Calculated properties

HfTi2B4 (Immm, No. 71) by DFT-HSE06 -> calculated band gap 0.00 eV
Ag2MnGeSe4 (I-42m, No. 121) by PET-OMat-S (machine-learned potential) -> bulk modulus 49 GPa
Bi2Sb2STe5 (P2/m), +1% biaxial strain in the (001) plane by DFT-r2SCAN -> calculated band gap 0.25 eV
Pt5AlGe (P4/mmm, No. 123) by r2SCAN-L -> energy of formation -0.53 eV per atom
BaMgZnGa2 (F222, No. 22) by DFT-PBEsol -> energy of formation -0.35 eV per atom
Heusler TiRu2Al (Fm-3m, No. 225) by LAK -> volume 14.3 Å³ per atom
MgCo2AsP (I4mm) by DFT-r2SCAN -> density of states within about 0.2 eV of the Fermi level 0.597 states/eV per atom
Sc8TeSe3 (I4mm), on the lattice of Sc8TeS3 by DFT-r2SCAN -> density of states within about 0.4 eV of the Fermi level 0.720 states/eV per atom
Ta2TiWN2 (P21/m, No. 11) by SevenNet-0 (machine-learned potential) (remark: without LO-TO splitting) -> top optical phonon 511 cm⁻¹
CdBe7S5Se3 (P3m1, No. 156) by DFT-HSE06 -> calculated band gap 2.81 eV
Ti3W2 (R-3m, No. 166) by r2SCAN+rVV10 (remark: doubtful: it includes the strain energy of another functional's geometry) -> energy of formation 0.00 eV per atom
Cs2CaCu2S4 (C2/m, No. 12) by DFT-HSE06 -> density of states within about 0.2 eV of the Fermi level 0.411 states/eV per atom
Au9InSn2 (P-6m2, No. 187) by DFT-r2SCAN -> density of states within about 0.4 eV of the Fermi level 0.319 states/eV per atom
KPtH3 (P63/mmc), on the lattice of KPdH3 by rVV10 -> calculated band gap 0.00 eV
InGaAl3Sb5 (Cm, No. 8) by DFT-HSE06 -> calculated smallest direct gap 1.363 eV
CoPt2Pd (P4/mmm) by EAM (force field) -> bulk modulus 252 GPa
ScTa3 (Fm-3m) by DFT-PBEsol -> volume 18.3 Å³ per atom
KBiSn2O6 (R3, No. 146), on the lattice of KBiTi2O6 by DFT-PBEsol -> calculated band gap 2.75 eV
WTi2Se6 (P-6m2) by rev-vdW-DF2 -> density of states within about 0.2 eV of the Fermi level 0.282 states/eV per atom
Ag2YGaGeO6 (C2), at 1.5 GPa by DFT-r2SCAN -> hole mass (harmonic mean over directions) 1.783 m_e
VNi (P4/mmm, No. 123) by DFT-HSE06 -> lowest optical phonon at the zone centre (negative if imaginary) 196.6 cm⁻¹
ReTe2Cl12 (P-1), +1.2% uniaxial strain along [001] by rev-vdW-DF2 -> volume 26.9 Å³ per atom [observed: unstrained ReTe2Cl12 (R-3): volume 28.20 Å³/atom (diffraction)]
NbCl5 (P63/mmc, No. 194) by MS0 (remark: doubtful: it includes the strain energy of another functional's geometry) -> energy of formation -1.33 eV per atom [observed: NbCl5 (C2/m): formation enthalpy -797.1 kJ/mol (298 K)]
Hf3Ta2WN6 (P3m1, No. 156) by SevenNet-l3i5 (machine-learned potential) -> bulk modulus 298 GPa
EuAgAl3 (I4mm) by DFT-r2SCAN -> bulk modulus 69 GPa
La2Mn17 (R-3m) by DFT-r2SCAN (remark: doubtful) -> net moment 0.80 μB per atom
CeRu2As2 (I4/mmm, No. 139), +2% biaxial strain in the (001) plane by DFT-PBEsol -> strain normal to the (001) plane -1.753 %
3R-Lu2CCl2, +2% uniaxial strain along [1-100] by rev-vdW-DF2 -> energy relative to the unstrained cell 3.439 meV/atom, uniaxial stress, positive in tension 2.823 GPa
C12H8Br2AuN4 (P-1) by MS-B86bl (remark: doubtful: a missing or small moment may come from starting with too little spin, or none) -> calculated band gap 0.00 eV
KBiHf2O6 (Amm2) by PET-OMat-S (machine-learned potential) -> shear modulus (Hill average) 70.36 GPa, Young's modulus (Hill average) 180.1 GPa, Poisson's ratio (Hill average) 0.280, longitudinal speed of sound in a polycrystal 5.331 km/s, transverse speed of sound in a polycrystal 2.949 km/s, elastic Debye temperature 402.2 K
Ti5TaSiC3 (P3m1) by PET-OMat-S (machine-learned potential) -> lowest optical phonon at the zone centre (negative if imaginary) -66.59 cm⁻¹
KGeP (P63mc, No. 186) by DFT-PBEsol -> mean electron mass 0.29 electron masses